First-principles data

Q: What does r2SCAN give for orthorhombic TiNbSi2 (Amm2)?
A: The electronic DOS in a window of about ±0.2 eV centered on the Fermi energy is 0.564 states/eV per atom, the Fermi velocity averaged over the Fermi surface is 3.942 10⁵ m/s, the direction-averaged Drude plasma frequency is 4.304 eV and the mean ρ0 × λ over crystal directions is 12.47 10⁻¹⁶ Ω m².

Task: estimate the GAM result for LiZr3 (Cmcm).
Answer: electronic DOS in a window of about ±0.2 eV centered on the Fermi energy 1.185 states/eV per atom

Q: What does WC give for tetragonal PdV2 (P4/nmm)?
A: The electronic DOS in a window of about ±0.2 eV centered on the Fermi energy is 0.921 states/eV per atom.

Task: estimate the HSE06 result for orthorhombic Ti2O (Cmcm).
Answer: electronic DOS in a window of about ±0.2 eV centered on the Fermi energy 0.235 states/eV per atom

Task: estimate the r2SCAN result for rhombohedral FeMgF6 (R-3) (under biaxial strain of +0.8% in the (0001) plane) (remark: doubtful: two programs disagree under PBEsol).
Answer: electronic DOS in a window of about ±0.2 eV centered on the Fermi energy 0.601 states/eV per atom and electron spin polarization in an energy window around EF 100 %

Q: What does vdW-DF-C09 give for tetragonal AuBaGe3 (I4mm) (in the unit cell of BaIrGe3)?
A: The electronic DOS in a window of about ±0.2 eV centered on the Fermi energy is 0.222 states/eV per atom.

Task: estimate the SOGGA result for Ca3La2 (R-3m).
Answer: electronic DOS in a window of about ±0.2 eV centered on the Fermi energy 1.363 states/eV per atom

Q: What does AM05 give for hexagonal Ga3AuPt2Mg3 (P-62m) (remark: doubtful)?
A: The electronic DOS in a window of about ±0.2 eV centered on the Fermi energy is 0.351 states/eV per atom.

Q: What does HSE03 give for TaWAl2 (Pm)?
A: The electronic DOS in a window of about ±0.2 eV centered on the Fermi energy is 0.316 states/eV per atom and the Fermi velocity averaged over the Fermi surface is 6.010 10⁵ m/s.

Q: What does PBEsol give for tetragonal SbB3As4 (P-4m2)?
A: The electronic DOS in a window of about ±0.2 eV centered on the Fermi energy is 0.225 states/eV per atom.

Task: estimate the rev-vdW-DF2 result for CaCuAg (Imma).
Answer: electronic DOS in a window of about ±0.2 eV centered on the Fermi energy 0.602 states/eV per atom

Q: What does PBEsol give for cubic SnGa2In (Fm-3m) (remark: doubtful)?
A: The electronic DOS in a window of about ±0.2 eV centered on the Fermi energy is 0.384 states/eV per atom.

Q: What does LDA give for CaLaRu2Sn2 (P4mm) (+4.5% biaxial strain in the (001) plane)?
A: The electronic DOS in a window of about ±0.2 eV centered on the Fermi energy is 0.633 states/eV per atom, the strain energy per atom is 53.21 meV/atom and the mean biaxial stress (tension positive) is 7.817 GPa.

Experimentally, PtFe (P4/mmm) has an ordered moment of 2.8 μB (for Fe, by neutron diffraction, on a bulk sample).
Q: What does PBEsol+SOC give for tetragonal PtFe (P4/mmm) (in the unit cell of TaPt)?
A: The electronic DOS in a window of about ±0.2 eV centered on the Fermi energy is 0.811 states/eV per atom, the maximum atom-resolved spin moment is 3.083 Bohr magnetons and the maximum on-site orbital magnetic moment (absolute value) is 0.086 Bohr magnetons.

Task: estimate the SG4 result for Mg4IrPdIn2 (P-6m2) (on the lattice of Mg4IrNiIn2).
Answer: electronic DOS in a window of about ±0.2 eV centered on the Fermi energy 0.487 states/eV per atom

Task: estimate the r2SCAN result for tetragonal CuTi2Ge (P4/mmm) (+1% (001) biaxial strain, out-of-plane dimension fixed).
Answer: electronic DOS in a window of about ±0.2 eV centered on the Fermi energy 0.935 states/eV per atom, Fermi velocity averaged over the Fermi surface 2.618 10⁵ m/s, strain energy per atom 2.667 meV/atom and mean biaxial stress (tension positive) 2.715 GPa

Q: What does HSE06 give for MgSc2Au (P4/mmm)?
A: The electronic DOS in a window of about ±0.2 eV centered on the Fermi energy is 0.502 states/eV per atom, the Fermi velocity averaged over the Fermi surface is 5.729 10⁵ m/s, the G_Hill is 46.24 GPa, the isotropic Young's modulus in the Voigt–Reuss–Hill (VRH) scheme is 114.1 GPa, the C11 is 128.7 GPa and the C12 is 55.87 GPa.

Q: What does SCAN+rVV10 give for tetragonal PbSiP2 (I-42d)?
A: The electronic DOS in a window of about ±0.2 eV centered on the Fermi energy is 0.016 states/eV per atom.

Q: What does r2SCAN give for MAX-phase GaTa2C?
A: The electronic DOS in a window of about ±0.2 eV centered on the Fermi energy is 0.358 states/eV per atom and the E − E(R3m) is 2.11 meV/atom.

Task: estimate the BEEF-vdW result for Cu2InAuSn2 (P-4m2).
Answer: electronic DOS in a window of about ±0.2 eV centered on the Fermi energy 0.386 states/eV per atom

Measurements on unstrained Pd (Fm-3m) find a plasma energy of 5.67 eV (from infrared Drude fit, optical), a plasma energy of 6.5 eV (crystalline, Drude fit) and a plasma energy of 5.46 eV (Drude fit by eye to infrared optical constants).
Task: estimate the r2SCAN result for Pd (under biaxial strain of -0.75% in the (111) plane).
Answer: electronic DOS in a window of about ±0.2 eV centered on the Fermi energy 2.112 states/eV per atom, Fermi velocity averaged over the Fermi surface 2.973 10⁵ m/s, direction-averaged Drude plasma frequency 7.419 eV, Drude plasma frequency for light polarized in the basal plane 7.545 eV, intraband plasma frequency ωp (E ∥ c) 7.160 eV and mean ρ0 × λ over crystal directions 4.389 10⁻¹⁶ Ω m²

Q: What does AM05 give for hexagonal AgBaSi (P6_3/mmc)?
A: The electronic DOS in a window of about ±0.2 eV centered on the Fermi energy is 0.792 states/eV per atom.

Q: What does HSE06 give for tetragonal YLa2MgN (P4/mmm) (in the unit cell of MgLa2InN)?
A: The electronic DOS in a window of about ±0.2 eV centered on the Fermi energy is 0.904 states/eV per atom.

Q: What does GW (G0W0 from PBE) give for Sc3SiC (Pm-3m)?
A: The electronic DOS in a window of about ±0.2 eV centered on the Fermi energy is 0.441 states/eV per atom.